First-principles data

At the r2SCAN level, barium strontium cadmium bromide (BaSrCdBr$_6$) (Imm2) shows an electron band mass of 0.56 mₑ.

According to PBEsol, Rb$_2$HfBr$_4$I$_2$ (C2/m) ([010] axis strained uniaxially by +1.2%) has a static k value of 8.

At the r2SCAN level, half-Heusler MgCuSn shows a mean atomic volume of 20 A^3/atom. As measured, it has a volume of 20.09 Å³/atom (diffraction).

According to HSE06, BaSrBi2S5 (Cm) (+1.2% shear strain between [100] and [010]) has a calculated direct gap E$_g$,dir of 2.060 eV.

At the PBEsol level, Cs2Zn2SnTe4 (C2/m) shows a bulk modulus B of 23 GPa.

At the r2SCAN level, ZrAuAl intermetallic (F-43m) shows a bulk modulus B of 128 GPa.

According to r²SCAN+SOC, CrB-type NbB (Cmcm) has a mean atomic volume of 11 A^3/atom. Measurements on it find a volume of 11.39 Å³/atom (diffraction).

According to LDA, HgCN2 (I-42d) has a calculated direct gap E$_g$,dir of 2.299 eV.

According to r2SCAN, AgNi$_7$ intermetallic (P4/mmm) has an electronic DOS in a window of about ±0.2 eV centered on the Fermi energy of 1.146 states/eV per atom, a spin polarization P close to the Fermi level of -72.78 % and a maximum local spin moment of 0.800 μB.

At the rev-vdW-DF2 level, Ba2AuCuAl6 (R-3m) shows a calculated band gap of 0.0 eV.

At the LAK level, Ga4As3Bi (P-43m) shows a mean atomic volume of 26 A^3/atom.

At the MS0 level, NbPt$_2$ intermetallic (P6/mmm) (at 12 gigapascals) shows a calculated band gap of 0.0 eV.